Simulation summary

Calculations on rhombohedral NbCo$_4$Ga$_3$ in No. 166 with r2SCAN yield a magnetisation of 0.31 T and a spin polarisation at Fermi level of 8 %.
With r2SCAN, we obtain for La23Mg4Rh7 in P63mc a magnetisation of 0.013 T and a spin polarisation at Fermi level of -1 %.
Calculations on monoclinic Ag$_6$CuF$_8$ in No. 12 with r2SCAN+U yield a magnetisation of 0.055 T.
With r2SCAN, we obtain for monoclinic FeNi$_6$Pt$_2$ in No. 12 a magnetisation of 0.89 T and a spin polarisation at Fermi level of -64 %.
Calculations on monoclinic TlPu(AsO$_4$)$_2$ in No. 12 with r2SCAN+U yield a magnetisation of 0.17 T.
Calculations on tetragonal Fe$_2$MnAl in No. 123 with r2SCAN yield a magnetisation of 1.86 T and a spin polarisation at Fermi level of -69 %. As measured, Fe2MnAl (L21) has a saturation moment per atom of 0.395 μB (spontaneous magnetisation at 4.2 or 5 K).
With r2SCAN+U+rVV10, we obtain for monoclinic K$_2$Co(C$_2$O$_4$)$_2$·6H$_2$O in No. 14 a magnetisation of 0.11 T.
Calculations on C8H12CuN6O6S2 in P21/c with r2SCAN+rVV10 yield a magnetisation of 0.032 T.
With r2SCAN, we obtain for tetragonal Fe$_5$Co$_3$ in No. 139 a magnetisation of 2.44 T and a spin polarisation at Fermi level of 8 %.
Calculations on tetragonal Co$_2$PdPt$_9$ in No. 123 with r2SCAN yield a magnetisation of 0.46 T and a spin polarisation at Fermi level of -12 %.
Calculations on rhombohedral KTl$_2$Pa$_3$S$_8$ in No. 160 with r2SCAN+rVV10 yield a magnetisation of 0.053 T and a spin polarisation at Fermi level of 100 %.
Calculations on EuPd2 in Fd-3m with r2SCAN yield a magnetisation of 1.41 T and a spin polarisation at Fermi level of 80 %. When EuPd2 (Fd-3m) is measured, the net moment is 2.33 μB/atom (by magnetisation measurements, on a single crystal).
Calculations on rhombohedral Rb$_2$Mg$_3$PaF$_{12}$ in No. 166 with r2SCAN yield a magnetisation of 0.044 T.
Calculations on orthorhombic Ni$_6$RuGa in No. 69 with r2SCAN yield a magnetisation of 0.59 T and a spin polarisation at Fermi level of -48 %.
With r2SCAN, we obtain for hexagonal Ca$_2$Mg$_2$NiAs$_3$ in No. 194 a magnetisation of 0.032 T and a spin polarisation at Fermi level of -69 %.
With r2SCAN, we obtain for tetragonal MnAg$_3$Au$_4$ in No. 139 a magnetisation of 0.38 T and a spin polarisation at Fermi level of -6 %.
Calculations on NaAc2PtO6 in P21/c with r2SCAN yield a magnetisation of 0.083 T and a spin polarisation at Fermi level of -99 %.
Calculations on hexagonal Pt$_3$CrO$_8$ in No. 186 with r2SCAN yield a magnetisation of 0.17 T and a spin polarisation at Fermi level of 100 %.
Calculations on orthorhombic Rb$_3$Pd$_2$O$_4$ in No. 63 with r2SCAN yield a magnetisation of 0.067 T and a spin polarisation at Fermi level of -100 %.
With r2SCAN+U, we obtain for monoclinic V$_3$O$_4$F$_2$ in No. 7 a magnetisation of 0.61 T.
Calculations on orthorhombic La$_{12}$AlGe$_5$ in No. 71 with r2SCAN yield a magnetisation of 0.014 T and a spin polarisation at Fermi level of -1 %.
With r2SCAN, we obtain for FeNiAs in P4/nmm a magnetisation of 0.81 T and a spin polarisation at Fermi level of -23 %.
With r2SCAN, we obtain for tetragonal MnFe$_2$Co in No. 139 a magnetisation of 0.69 T and a spin polarisation at Fermi level of -34 %.
Calculations on tetragonal CrNi$_6$Zn in No. 123 with r2SCAN yield a magnetisation of 0.076 T and a spin polarisation at Fermi level of 87 %.